Simulation summary

compound  symmetry  functional  magnetization M [μ_B/atom]  experiment
Co2FeSn  P4/mmm  r²SCAN  1.48  Co2FeSn (Fm-3m): saturation moment per atom 1.295 μB (film, 5 K, magnetometry)